| crystal | space group | case | experiment | theory | remark | result |
|---|---|---|---|---|---|---|
| Zr3Cu4Si2 | P-62m, hexagonal | with the lattice vectors of Zr3Cu4Ge2 | - | DFT-PBEsol | - | density of states within about 0.2 eV of the Fermi level 0.392 states/eV per atom |
| ditantalum pentoxide | Cmmm, orthorhombic | uniaxially strained by +1.5% along [010], zero transverse strain | - | DFT-PBEsol | - | mean distance to the nearest neighbour 1.945 Å; shortest distance from Ta to its first shell of neighbours 1.920 Å; longest distance from Ta to its first shell of neighbours 2.228 Å |
| Y2AuAgSb4 | P-4m2 | - | - | DFT-PBEsol | - | calculated band gap 0.00 eV |
| wurtzite cadmium(II) telluride | P63mc, hexagonal | - | CdTe (F-43m): volume 34.01 Å³/atom (diffraction) | DFT-PBE | - | volume 36.4 Å³ per atom |
| BP | Fm-3m | - | - | PBE+D3(BJ) | - | density of states within about 0.2 eV of the Fermi level 0.372 states/eV per atom; mean Fermi velocity 10.84 10⁵ m/s; energy relative to the wurtzite structure 1028 meV/atom |
| magnesium aluminium oxide | Imma, orthorhombic | +1.2% biaxial strain parallel to (010) | unstrained MgAl2O4 (cubic spinel, Fd-3m): highest zone-centre phonon 782 cm⁻¹ (single crystal, Raman spectroscopy) | PET-OMat-S (machine-learned potential) | without LO-TO splitting | top optical phonon 724 cm⁻¹ |
| Hf3TiO8 | P2/m, monoclinic | at p = 3 GPa | - | DFT (r2SCAN) | - | lattice constant a 4.732 Å; lattice constant b 3.148 Å; lattice constant c 9.471 Å; density 8.372 g/cm³; mean distance to the nearest neighbour 2.021 Å; shortest distance from Hf to its first shell of neighbours 2.057 Å |
| WMoN2 | P-3m1 | +0.5% uniaxial strain along [0001] | - | DFT (r2SCAN) | - | density of states within about 0.2 eV of the Fermi level 0.435 states/eV per atom; mean Fermi velocity 7.501 10⁵ m/s |
| PbGe | F-43m, cubic | +2.25% biaxial strain parallel to (110) | - | revPBE | - | density of states within about 0.2 eV of the Fermi level 0.216 states/eV per atom; mean Fermi velocity 7.340 10⁵ m/s |
| Sn2Pb5Si | R3m, rhombohedral | - | - | SCAN | - | energy of formation 0.18 eV per atom |
| ZnCd2Hg3S3Te3 | Cm | +0.5% biaxial strain in the (001) plane | - | DFT (r2SCAN) | - | energy relative to the unstrained cell 0.384 meV/atom; mean in-plane stress, positive in tension 0.419 GPa |
| Li2BC2 | I4/mmm | - | - | PET-MAD-S 1.6 (machine-learned potential) | - | lowest optical phonon at the zone centre (negative if imaginary) 245.7 cm⁻¹ |